When Ga substituting for Sn in Ag3SnSe3 (space group R-3) (1 in 4) is calculated with SOGGA (remark: doubtful: the cells may differ in a second way, such as a distortion that only some of them made, so their differences needn't come from the stated change), the N(E) within ~0.4 eV of E_F is 0.257 states/eV per atom.
We ran r2SCAN on the neutral point defect Mg_In in MgIr₂In (space group Fm3̄m, No. 225) (32-atom simulation cell) and found that its N(E) within ~0.4 eV of E_F is 0.370 states/eV per atom.
When the point defect Cd_Pb (6-fold site) in rhodplumsite (Rh₃Pb₂S₂) (1 in every 8 substituted) is calculated with r2SCAN, the N(E) within ~0.4 eV of E_F is 0.394 states/eV per atom.
We ran AM05 on HfTa2WSi2 (space group Fmm2) and found that its N(E) within ~0.4 eV of E_F is 0.614 states/eV per atom.
We ran HSE06 on the point defect Co_Pd in PdSn₅ (space group Fmmm, No. 69) (1 in every 4 substituted) and found that its N(E) within ~0.4 eV of E_F is 0.423 states/eV per atom.
We ran LDA on the neutral point defect V_Al (next to 6 Al, 4 Ir and 4 Pt) in Ir₂PtNiAl₄ (space group P4mm, No. 99) (32-atom simulation cell) and found that its N(E) within ~0.4 eV of E_F is 0.329 states/eV per atom.
When Hf₅Mo₅Ge₆ (space group P321, No. 150) is calculated with HSE06, the N(E) within ~0.4 eV of E_F is 0.472 states/eV per atom.
When MgPdGa (space group Pnma, No. 62) is calculated with r2SCAN+SOC, the N(E) within ~0.4 eV of E_F is 0.294 states/eV per atom.
We ran r2SCAN on Nd₂Ru₂O₇ (space group I4₁/amd, No. 141) (remark: doubtful) and found that its N(E) within ~0.4 eV of E_F is 0.315 states/eV per atom, its spin polarization near E_F is 88.54 % and its largest local spin magnetic moment μ_spin is 2.655 μB. In the lab, Nd2Ru2O7 (Fd-3m) shows an ordered moment of 1.54 μB (for Nd, at 0.4 K, by neutron diffraction, on a powder).
When RhPtGe (space group F4̄3m, No. 216) is calculated with HSE06, the N(E) within ~0.4 eV of E_F is 0.282 states/eV per atom.
When the neutral point defect Mg_Ba in BaSrMg₂Si₂ (space group P4mm, No. 99) (24-atom simulation cell) is calculated with optPBE-vdW, the N(E) within ~0.4 eV of E_F is 0.179 states/eV per atom.
When the point defect Ga_In in Hf₆RuIn₂ (space group P6̄2m, No. 189) (1 in every 6 substituted) is calculated with BEEF-vdW, the N(E) within ~0.4 eV of E_F is 1.038 states/eV per atom.